monoclinic ZrPbTeSe₆ (Cm) | MACE-MPA-0 (machine-learned potential) | cell volume per atom 29.8 Å³ per atom
rhombohedral gold (Au) (R3̄m) | r²SCAN | cell volume per atom 17.6 Å³ per atom [expt.: Au (Fm-3m): volume = 16.96 Å³/atom (diffraction)]
rhombohedral Si₅C₃ (R3m), +2% [0001] uniaxial strain | MACE-MPA-0 (machine-learned potential) | cell volume per atom 12.3 Å³ per atom
orthorhombic MgIr₃ (Imm2) | optPBE-vdW | cell volume per atom 14.9 Å³ per atom
orthorhombic Rb₂PdO₂ (Immm) | LDA | cell volume per atom 16.7 Å³ per atom
orthorhombic CaIr₂B₂ (Fddd) | r²SCAN | cell volume per atom 14.6 Å³ per atom [expt.: volume = 14.59 Å³/atom (diffraction)]
AuF3 (R-3m) | LDA | cell volume per atom 17.5 Å³ per atom
In5As3Sb2 (Imm2) | BEEF-vdW | cell volume per atom 33.0 Å³ per atom
trigonal Ba₃P₆N₈O₆ (P3̄) | HSE06 | cell volume per atom 13.2 Å³ per atom [expt.: volume = 13.03 Å³/atom (297 K, diffraction)]
tetragonal Ru₂IrSi₃ (P4/mmm) | TM | cell volume per atom 12.6 Å³ per atom
trigonal AuB (P3̄m1) | LDA | cell volume per atom 12.1 Å³ per atom
hexagonal zinc telluride (ZnTe) (P6₃/mmc) | PBEsol | cell volume per atom 22.9 Å³ per atom [expt.: ZnTe (F-43m): volume = 28.22 Å³/atom (diffraction)]
monoclinic strontium metavanadate (SrV₂O₆) (C2/m), ε_biax = +1.6% in the (010) plane | CHGNet 0.3.0+D3(BJ) (machine-learned potential) | cell volume per atom 13.5 Å³ per atom [expt.: unstrained SrV2O6 (Pnma): volume = 12.49 Å³/atom (diffraction)]
RbCO3 (R-3c) | HSE06 | cell volume per atom 20.8 Å³ per atom [expt.: RbCO3 (P21/c): volume = 15.37 Å³/atom (diffraction)]
tetragonal Au₂AgZn (P4/mmm), 12 GPa | r²SCAN+SOC | cell volume per atom 15.2 Å³ per atom
cubic KCdIrH₆ (F4̄3m) | r²SCAN | cell volume per atom 10.7 Å³ per atom